DFT results

optPBE-vdW gives As2Se3 (space group R-3m) (+1.2% biaxial strain in the (0001) plane) an energy difference ΔE with respect to the unstrained lattice of 2.191 meV/atom and an average in-plane stress (tensile positive) of 1.210 GPa.
BLYP gives LiScNiSi (space group F-43m) (+2.4% biaxial strain in the (001) plane) (remark: doubtful: the differences between the cells may be largely numerical noise or rounding; without LO-TO splitting) a highest phonon wavenumber at q = 0 (without LO–TO splitting) of 430 1/cm.
r²SCAN gives ordered Sr₀.₅Ca₀.₅O (space group P4/mmm) (P = 4 GPa) a relative volume variation of -3.502 %.
PBEsol predicts that AsCa₂Rh₃ (space group R3̄m) (biaxially strained by +0.5% in the (0001) plane) (remark: without LO-TO splitting) has a highest phonon wavenumber at q = 0 (without LO–TO splitting) of 272 1/cm.
r²SCAN+D3(BJ) gives HfS₄Si (space group I4₁/amd) (remark: without LO-TO splitting) a highest phonon wavenumber at q = 0 (without LO–TO splitting) of 596 1/cm.
PBEsol predicts that CGa₂LaMo₂ (space group P4/mmm) (remark: without LO-TO splitting) has a highest phonon wavenumber at q = 0 (without LO–TO splitting) of 612 1/cm.
MGGAC gives AlN (space group Fm3̄m) (P = 15 GPa) a calculated direct gap Eg,dir of 8.140 eV. As measured, AlN (F-43m) has a smallest direct gap of 5.93 eV (film, spectroscopic ellipsometry).
LAK gives Co2HfSi2 (space group I4/mmm) (+1% biaxial strain in the (110) plane) a DOS within ~0.2 eV of EF of 0.389 states/eV per atom.
r²SCAN predicts that Ga4N2PAs (space group I-4) (remark: without LO-TO splitting) has a highest phonon wavenumber at q = 0 (without LO–TO splitting) of 559 1/cm.
r²SCAN+D3(BJ) predicts that S₃Se₃Sn₂Zr (space group P3m1) has an a of 3.738 angstrom, a c of 18.18 angstrom, a crystallographic density Dx of 4.997 g cm⁻³ and a mean nearest-neighbor separation of 2.619 angstrom.
r²SCAN gives TiVCu2Ge4 (space group P4mm) a resistivity ρ at 300 K of 36.8 μΩ cm.
LDA predicts that YScAg2 (space group P4/mmm) (on the lattice of YScCu2) has a DOS within ~0.2 eV of EF of 0.831 states/eV per atom and a mean Fermi velocity ⟨vF⟩ of 3.980 10⁵ m/s.